DFT results

## LiO₆Sr₃Ta (R-3c), point defect V_Ta⁰, 44-atom cell
DFT-HSE06 results
computed maximum bandgap in the neighbourhood of the Fermi energy: 4.050 eV
computed ε(lowest unoccupied) − ε(highest occupied): 0.383 eV
cell spin magnetic moment: 5 Bohr magnetons
highest spin moment of any atom: 0.692 Bohr magnetons

## Rb2TeO2F4 (I4/m)
r²SCAN+D3(BJ)-ATM results
computed maximum bandgap in the neighbourhood of the Fermi energy: 4.092 eV
computed ε(lowest unoccupied) − ε(highest occupied): 4.092 eV

## GeNbO₆Sc (P4₂nm), point defect V_Ge⁰, 36-atom cell
DD-RSH-CAM results
remark: doubtful
computed maximum bandgap in the neighbourhood of the Fermi energy: 3.071 eV

## Na2AcYSe4 (P2/m), neutral Ac vacancy, 32-atom cell
r²SCAN0 results
computed maximum bandgap in the neighbourhood of the Fermi energy: 2.137 eV
computed ε(lowest unoccupied) − ε(highest occupied): 0.000 eV
cell spin magnetic moment: 3 Bohr magnetons
highest spin moment of any atom: 0.378 Bohr magnetons

## zinc-blende GaP (F-43m), point defect Pt_Ga, 1 in 27
DFT (LDA) results
remark: doubtful
computed maximum bandgap in the neighbourhood of the Fermi energy: 0.805 eV
experimental value: undoped GaP (zincblende, F-43m): band gap = 2.3 eV (300 K)

## Sc4In3AlN8 (R3m), neutral In vacancy (site 1 of 3), 48-atom cell
r²SCAN+D3(BJ) results
remark: doubtful: the moment doesn't fit the electron count, so bands are partly filled on this k-mesh
computed maximum bandgap in the neighbourhood of the Fermi energy: 0.945 eV
computed ε(lowest unoccupied) − ε(highest occupied): 0.000 eV

## Ge₃O₈Ti (P2/m), point defect V_Ge⁰ (site 1 of 2), 48-atom cell
HISS results
remark: doubtful
computed maximum bandgap in the neighbourhood of the Fermi energy: 2.104 eV
cell spin magnetic moment: 4 Bohr magnetons

## ordered Ga₀.₂₅Al₀.₇₅As (P3m1)
B3LYP results
computed maximum bandgap in the neighbourhood of the Fermi energy: 2.281 eV
computed ε(lowest unoccupied) − ε(highest occupied): 2.281 eV
experimental value: Ga0.25Al0.75As (alloy, F-43m): band gap = 2.0 eV (300 K, indirect, Schottky barrier photoresponse)

## hexagonal perovskite Ba₅Nb₄O₁₅, point defect Sb_Nb (3-fold site), 1 in 4
N12-SX results
computed maximum bandgap in the neighbourhood of the Fermi energy: 3.916 eV
computed ε(lowest unoccupied) − ε(highest occupied): 3.916 eV
experimental value: undoped Ba5Nb4O15 (layered perovskite, P-3m1): band gap = 3.85 eV

## ordered AlP₀.₁₂₅As₀.₆₂₅Sb₀.₂₅ (Cm)
DFT-r2SCAN results
computed maximum bandgap in the neighbourhood of the Fermi energy: 0.785 eV
computed ε(lowest unoccupied) − ε(highest occupied): 0.785 eV

## M'-YTaO4 (P2/c), Sb substituting for Ta, 1 in 4
optB86b-vdW results
computed maximum bandgap in the neighbourhood of the Fermi energy: 4.026 eV
computed ε(lowest unoccupied) − ε(highest occupied): 4.026 eV
experimental value: YTaO4 (P2/c): optical gap = 5.1 eV (at an unstated temperature, from absorption and luminescence, on a powder)

## AlNbO₄ (F-43m), point defect V_Nb⁰, 24-atom cell
SCAN results
computed maximum bandgap in the neighbourhood of the Fermi energy: 3.426 eV
computed ε(lowest unoccupied) − ε(highest occupied): 0.000 eV

## BaF₆Re (R-3m)
DFT-HSE06 results
computed maximum bandgap in the neighbourhood of the Fermi energy: 4.042 eV
computed ε(lowest unoccupied) − ε(highest occupied): 4.042 eV
highest spin moment of any atom: 2.690 Bohr magnetons

## B₅In₂N₇ (Cm), point defect Ga_B (site 4 of 5), 1 in 15
GW (G0W0@r²SCAN) results
computed maximum bandgap in the neighbourhood of the Fermi energy: 1.594 eV
computed ε(lowest unoccupied) − ε(highest occupied): 1.594 eV

## ε-InSe, point defect B_Se (site 2 of 2), 1 in 16
rVV10 results
computed maximum bandgap in the neighbourhood of the Fermi energy: 0.290 eV
computed ε(lowest unoccupied) − ε(highest occupied): 0.000 eV
experimental value: undoped InSe (P-6m2): band gap = 1.31 eV (4 K, near-band-edge photoluminescence peak)

## InAl$_{2}$BP$_{4}$ (#38), substitutional zinc impurity at the boron site, 1-in-4 replacement
DFT-HSE06 results
computed maximum bandgap in the neighbourhood of the Fermi energy: 1.440 eV
computed ε(lowest unoccupied) − ε(highest occupied): 0.000 eV

## Cs2Ag2ZrS3Se (P1), neutral Zr-on-Ag antisite (site 2 of 2), 36-atom cell
DD-PBE0 results
computed maximum bandgap in the neighbourhood of the Fermi energy: 1.579 eV
computed ε(lowest unoccupied) − ε(highest occupied): 1.489 eV
cell spin magnetic moment: 1 Bohr magnetons
highest spin moment of any atom: 0.203 Bohr magnetons

## Al₂As₇Ga₅ (Imm2)
r²SCAN+rVV10 results
computed maximum bandgap in the neighbourhood of the Fermi energy: 1.393 eV
computed ε(lowest unoccupied) − ε(highest occupied): 1.393 eV

## Zr2TiGeO8 (C222), Nb substituting for Ti, 1 in 4
DD-r²SCANH results
remark: doubtful: the result may owe much to the strain of another method's geometry
computed maximum bandgap in the neighbourhood of the Fermi energy: 3.638 eV
computed ε(lowest unoccupied) − ε(highest occupied): 1.109 eV

## LiAgPb2Cl6 (R3)
vdW-DF3-opt2 results
computed maximum bandgap in the neighbourhood of the Fermi energy: 3.248 eV
computed ε(lowest unoccupied) − ε(highest occupied): 3.248 eV

## Ge₂O₈ScTa (I-4m2), point defect S_O (site 1 of 2), 1 in 32
DFT-PBEsol results
computed maximum bandgap in the neighbourhood of the Fermi energy: 3.001 eV
computed ε(lowest unoccupied) − ε(highest occupied): 3.001 eV

## Rb2Mn3O4 (P-1), Zn substituting for Mn (site 2 of 2), 1 in 12
HSEsol results
remark: not the ground state
computed maximum bandgap in the neighbourhood of the Fermi energy: 1.359 eV
computed ε(lowest unoccupied) − ε(highest occupied): 1.359 eV
cell spin magnetic moment: 55 Bohr magnetons
highest spin moment of any atom: 4.220 Bohr magnetons

## Ca6TiO8 (Fm-3m)
DFT-HSE06 results
computed maximum bandgap in the neighbourhood of the Fermi energy: 5.189 eV
computed ε(lowest unoccupied) − ε(highest occupied): 5.189 eV

## AsCd₃I₃ (Pm), point defect V_As⁰, 28-atom cell
DFT-r2SCAN results
computed maximum bandgap in the neighbourhood of the Fermi energy: 0.895 eV
computed ε(lowest unoccupied) − ε(highest occupied): 0.056 eV

## tetragonal NbO₄Y
DD-RSH-CAM results
computed maximum bandgap in the neighbourhood of the Fermi energy: 6.761 eV
computed ε(lowest unoccupied) − ε(highest occupied): 6.761 eV
experimental value: NbO4Y (monoclinic fergusonite, C2/c): band gap = 4.55 eV (powder, UV-vis diffuse reflectance)

## Co₅Nb₄Sb₅ (I-4), point defect V_Sb⁰ (4-fold site), 28-atom cell
DFT-PBEsol results
computed maximum bandgap in the neighbourhood of the Fermi energy: 0.438 eV
computed ε(lowest unoccupied) − ε(highest occupied): 0.000 eV

## GeS₂ (Fdd2)
DFT-HSE06 results
computed maximum bandgap in the neighbourhood of the Fermi energy: 3.543 eV
computed ε(lowest unoccupied) − ε(highest occupied): 3.543 eV
experimental value: GeS2 (phase not stated): band gap = 3.4 eV

## Ca₂CrO₆Ta (C2/m)
DD-r²SCANH results
remark: not the ground state
computed maximum bandgap in the neighbourhood of the Fermi energy: 4.331 eV
computed ε(lowest unoccupied) − ε(highest occupied): 4.331 eV
highest spin moment of any atom: 2.570 Bohr magnetons

## Zn8SSe7 (Cm)
DFT-HSE06 results
computed maximum bandgap in the neighbourhood of the Fermi energy: 2.456 eV
computed ε(lowest unoccupied) − ε(highest occupied): 2.456 eV

## Br₄Cs₂I₂Pd (I4/mmm)
B3LYP results
computed maximum bandgap in the neighbourhood of the Fermi energy: 1.886 eV
computed ε(lowest unoccupied) − ε(highest occupied): 1.886 eV

## BHO₄Zn₂ (P2₁), point defect V_O⁰ (site 4 of 4), 32-atom cell
DD-r²SCANH results
computed maximum bandgap in the neighbourhood of the Fermi energy: 6.201 eV
computed ε(lowest unoccupied) − ε(highest occupied): 6.201 eV
experimental value: undoped BHO4Zn2 (P21): band gap = 5.33 eV (powder, 295 K, diffuse reflectance)

## BaLi₂SSe₃Si (Cm), point defect Te_S, 1 in 8
evGW0@PBEsol results
computed maximum bandgap in the neighbourhood of the Fermi energy: 3.300 eV
computed ε(lowest unoccupied) − ε(highest occupied): 3.300 eV